First-principles data

Task: estimate the RPBE result for L21 Au2InLu.
Answer: volume 21 Å³ per atom
In the lab, it shows a volume of 19.84 Å³/atom (diffraction).

Q: What does DFT-PBE give for HfWVC3 (P-3m1) (at 15 GPa)?
A: The volume is 10 Å³ per atom.